DFT results

SnSiO4 (space group P21)
functional: DFT (PBEsol)
unit-cell edge length a: 5.258 Å
cell length b: 8.877 Å
cell length c: 5.286 Å
density: 3.243 g/cc
mean nearest-neighbour distance: 1.675 Å
conventional unit cell angle β: 119.0 degrees

HfSnS4, 2D form, constrained to the TiSnS4 lattice
functional: DFT-LDA
mean nearest-neighbour distance: 2.498 Å
thickness between the outermost atoms: 3.005 Å
⟨d_NN⟩ (Hf site, 6-fold coordination): 2.508 Å

YGaN2 (space group R-3m)
functional: rev-vdW-DF2
formation energy from the elements: -0.97 eV atom⁻¹

ordered Zr0.25Ti0.75Si (space group Pmmm), constrained to the NbTi3Si4 lattice
functional: DFT-LDA
N(E) within ~0.2 eV of E_F: 0.537 states/eV per atom

Ru3Sb (space group Pmmn)
functional: AM05
computed energy gap: 0.00 eV

ordered In0.5Ga0.25Al0.25P (space group R3m), under 2 GPa
functional: DFT (PBEsol)
computed smallest valence-to-conduction band gap at the same k-point: 0.902 eV

Pb2CGe (space group Cm), (100) in-plane biaxial strain of -3%, no out-of-plane cell relaxation
functional: PET-MAD-S 1.6 (machine-learned potential)
strain energy per atom: 16.73 meV/atom
avg. in-plane stress (+ = tension): -3.929 GPa

Pb6SiO8 (space group P63mc)
functional: DFT (PBE)
remark: doubtful
harmonic average of the effective mass of holes over crystal directions: 2.340 mₑ

ZnO (space group P63/mmc)
functional: DFT-LDA
atomic volume: 12.8 Å3/atom
observed: ZnO (P63mc): volume = 11.90 Å³/atom (293 K, diffraction)

ordered GaP0.4As0.6 (space group Imm2), under uniaxial strain of +1% in the [010] direction
functional: DFT (PBEsol)
atomic volume: 21.7 Å3/atom

MnFe2PdNi8 (space group P4mm)
functional: PET-OMat-S (machine-learned potential)
atomic volume: 11.5 Å3/atom

Ta8CN7 (space group Pm), -1.5% uniaxial strain along [100]
functional: PET-MAD-S 1.6 (machine-learned potential)
atomic volume: 13.1 Å3/atom